Computed values

Task: estimate the EAM (force field) result for Ta4Mo in R-3m (+2.25% uniaxial strain along [11-20]) (remark: without LO-TO splitting).
Answer: highest zone-center phonon 186 cm⁻¹

When unstrained ZrGeO4 (I41/a) is measured, the volume is 10.41 Å³/atom (diffraction).
Task: estimate the PBEsol result for scheelite zirconium orthogermanate (+1.5% biaxial strain in the (001) plane).
Answer: volume 10.6 Å³ per atom

Task: estimate the SCAN result for ordered Hf$_{0.5}$Zr$_{0.5}$WV$_{2}$Ge$_{2}$ in I4mm.
Answer: volume 15.2 Å³ per atom

Q: What does PBEsol+D3 give for Cs$_{2}$HgPo$_{2}$ in C2/m (+1.5% uniaxial strain along [001], other dimensions held)?
A: The computed band gap is 0.76 eV.